DFT results

## krypton (Kr) [Im-3m, #229], at 2 GPa
r²SCAN+rVV10 results
computed smallest direct gap: 8.141 eV
measured: Kr (Fm-3m) at ambient pressure: band gap = 11.6 eV (exciton series limit in absorption and reflection)